{"formula": "marcasite FeS2", "sg": "Pnnm", "xc": "r²SCAN", "remark": "without LO-TO splitting", "highest-frequency Γ mode without LO–TO splitting [cm-1]": 457, "experiment": "highest zone-centre phonon 455 cm⁻¹ (Raman scattering)"}
{"formula": "Y2Co7B3", "sg": "No. 191", "xc": "PBE", "largest single-site spin moment (m_max) [Bohr magnetons]": 1.640, "experiment": "ordered moment 1.66 μB (for Co, Co 2c site, neutron diffraction)"}
{"formula": "MgCd3S2Se2", "sg": "No. 8", "xc": "PBEsol", "lattice parameter a [angstrom]": 13.90, "unit cell dimension b [angstrom]": 4.187, "cell parameter along the c axis [angstrom]": 7.230, "ρ [g/cm3]": 4.679, "mean NN distance [angstrom]": 2.529, "∠(a, c) of the conventional cell [deg]": 100.1}
{"formula": "La2PtAlSn2", "sg": "No. 44", "case": "(001) plane strained biaxially by +2.4%", "xc": "PBE", "lattice parameter a [angstrom]": 4.553, "unit cell dimension b [angstrom]": 4.554, "cell parameter along the c axis [angstrom]": 16.04, "ρ [g/cm3]": 7.364, "mean NN distance [angstrom]": 2.904, "shortest Sn nearest-neighbour distance [angstrom]": 2.626}
{"formula": "HfTaN", "sg": "No. 31", "case": "Pmn21 configuration, 42% heteroatomic pairs", "xc": "LAK", "density of electronic states g(E) within roughly 0.4 eV on either side of the Fermi level [states/eV per atom]": 0.304}
{"formula": "YAl2Si2", "sg": "No. 164", "case": "pressurized to 2 GPa", "xc": "PBE", "V/N [Å³/atom]": 19.6, "experiment": "YAl2Si2 (P-3m1) at ambient pressure: volume 20.06 Å³/atom (diffraction)"}
{"formula": "MgN2", "sg": "No. 139", "xc": "PET-OMAD-S (machine-learned potential)", "formation enthalpy [eV atom⁻¹]": 0.05}
{"formula": "NbMo3S4Se4", "sg": "P3m1", "xc": "GFN1-xTB (tight binding)", "wavenumber of the lowest-lying optical phonon at the Brillouin zone centre (negative if imaginary) [cm-1]": 11.23}